TiSi (space group Fm-3m) was studied in PBE, where its volume equals 16.5 Å³/atom.

Within PBE+D4, trigonal Se is found to have a volume of 24.3 Å³/atom. In the lab, it shows a volume of 26.10 Å³/atom (diffraction).

Within LDA, tetragonal PbTiO3 (space group P4mm, No. 99) (uniaxial [110] strain of +3%) is found to have a volume of 12.1 Å³/atom. Experiment gives unstrained PbTiO3 (P4mm) a volume of 12.62 Å³/atom (298 K, diffraction).

ZnSnN2 (space group R3m, No. 160) (+2% equibiaxial strain in (0001)) was studied in PET-OMAD-S (machine-learned potential), where its volume equals 13.9 Å³/atom.

14H-SiC (+3% equibiaxial strain in (10-10)) was studied in MACE-MPA-0 (machine-learned potential), where its volume equals 11.1 Å³/atom. Experiment gives unstrained SiC (P3m1) a volume of 10.35 Å³/atom (diffraction).

MnCoF4 (space group Cmmm) (-1.6% uniaxial strain along [100]) was studied in MACE-MPA-0 (machine-learned potential), where its volume equals 13.2 Å³/atom.

cubic BaZrO3 (space group Pm-3m) (+2.4% biaxial strain in the (110) plane) was studied in PBE, where its volume equals 15.6 Å³/atom. Experimentally, unstrained BaZrO3 (Pm-3m) has a volume of 14.73 Å³/atom (diffraction).

eta2-AlCu (space group C2/m) (+1% biaxial strain in the (001) plane) was studied in PBEsol, where its volume equals 13.8 Å³/atom. Experiment gives unstrained AlCu (C2/m) a volume of 14.03 Å³/atom (diffraction).

InNa3S2 (space group Pmmm) was studied in LDA, where its volume equals 25.8 Å³/atom.

ordered Sn0.5Si0.5C (space group P3m1, No. 156) (ordered P3m1 structure with 25% unlike-atom pairs) was studied in PET-MAD-S 1.6 (machine-learned potential), where its volume equals 13.2 Å³/atom.

Within rVV10, rock salt SnTe is found to have a volume of 33.8 Å³/atom. When SnTe (Fm-3m) is measured, the volume is 31.45 Å³/atom (diffraction).

Within PBE+D3, GaBNP (space group P3m1, No. 156) is found to have a volume of 11.9 Å³/atom.